Within SevenNet-0 (machine-learned potential), ordered Mg<sub>0.25</sub>Cd<sub>0.25</sub>Zn<sub>0.5</sub>O [Ima2] is found to have a volume of 14.1 Å³ per atom.
SnSi5 [I-4m2] (-3.6% uniaxial strain along [100]) was studied in GFN1-xTB (tight binding), where its volume equals 23.0 Å³ per atom.
S<sub>2</sub>Sr [I4/mcm] was studied in SevenNet-0 (machine-learned potential), where its volume equals 24.4 Å³ per atom.
Within rVV10, ordered Sn<sub>0.625</sub>Ge<sub>0.375</sub>O [Cm] is found to have a formation energy of -1.35 eV per atom.
Within SevenNet-0 (machine-learned potential), CN<sub>2</sub>Zr<sub>3</sub> [P-3m1] (-2% (0001) biaxial strain) is found to have an energy relative to the unstrained cell of 12.50 meV/atom and a mean in-plane stress, positive in tension of -8.136 GPa.
SnGe3Si2N8 [Pm] (-0.5% biaxial strain in the (001) plane) was studied in GGA-PBE, where its energy relative to the unstrained cell equals 0.740 meV/atom and its mean in-plane stress, positive in tension equals -1.428 GPa.
HfO<sub>8</sub>Sn<sub>3</sub> [C2/m] (+2.4% (001) biaxial strain) was studied in SevenNet-l3i5 (machine-learned potential), where its energy relative to the unstrained cell equals 10.88 meV/atom and its mean in-plane stress, positive in tension equals 5.706 GPa.
I<sub>2</sub>Li<sub>4</sub>Se<sub>2</sub>Sr [P4/mmm] (+2% [110] uniaxial strain) was studied in RPBE, where its hole mass (harmonic mean over directions) equals 0.787 m_e, its energy relative to the unstrained cell equals 1.285 meV/atom and its uniaxial stress, positive in tension equals 0.686 GPa.
In the lab, Y2O3 (Ia-3) shows a Poisson's ratio of 0.299 (polycrystal, 99.7% dense, ultrasonic), a longitudinal speed of sound of 6.931 km/s (polycrystal, 99.7% dense, ultrasonic), a transverse speed of sound of 3.712 km/s (polycrystal, 99.7% dense, ultrasonic) and a Debye temperature of 460 K (approximate). Y2O3 [P-4m2] was studied in r²SCAN, where its elastic constant C33 equals 216.7 GPa, its elastic constant C44 equals 26.75 GPa, its Poisson's ratio (Hill average) equals 0.321, its longitudinal speed of sound in a polycrystal equals 6.154 km/s, its transverse speed of sound in a polycrystal equals 3.162 km/s and its elastic Debye temperature equals 421.6 K.
MnFePtNi5 [P4/mmm] was studied in MACE-MPA-0 (machine-learned potential), where its elastic constant C44 equals 127.2 GPa, its Poisson's ratio (Hill average) equals 0.293, its longitudinal speed of sound in a polycrystal equals 5.603 km/s, its transverse speed of sound in a polycrystal equals 3.033 km/s and its elastic Debye temperature equals 440.3 K.
Within AM05, B<sub>12</sub>Th [Fm-3m] is found to have a density of states within about 0.4 eV of the Fermi level of 0.127 states/eV per atom.
Within r²SCAN, a 2D sheet of MgS<sub>2</sub>Sn is found to have a lattice constant a of 3.997 Å, a mean distance to the nearest neighbour of 2.483 Å, a height between the outermost atoms of 4.715 Å, a shortest distance from Mg to its first shell of neighbours of 2.313 Å and a longest distance from Mg to its first shell of neighbours of 2.313 Å.
As measured, Ba2MnMoO6 (Fm-3m) has an ordered moment of 3.87 μB (for Mn, in a non-collinear model, at 1.5 K, by neutron diffraction, on a powder). Ba<sub>2</sub>MnMoO<sub>6</sub> [I4/mmm] was studied in r²SCAN (remark: not the ground state), where its largest spin moment on one atom equals 4.146 μB.
Na<sub>2</sub>O [Fm-3m] (-2.4% [111] uniaxial strain) was studied in GW (G0W0@PBE), where its theoretical smallest direct gap equals 3.491 eV.
Within GGA-PBEsol, WC-type HfN is found to have a density of states at the Fermi level of 0.861 states/eV per atom and an energy relative to the P63/mmc structure of 372.5 meV/atom.
Within r²SCAN, Co<sub>4</sub>NbNi<sub>3</sub>Si<sub>4</sub> [Pm] (remark: doubtful: it includes the strain energy of another functional's geometry) is found to have a formation energy of -0.31 eV per atom.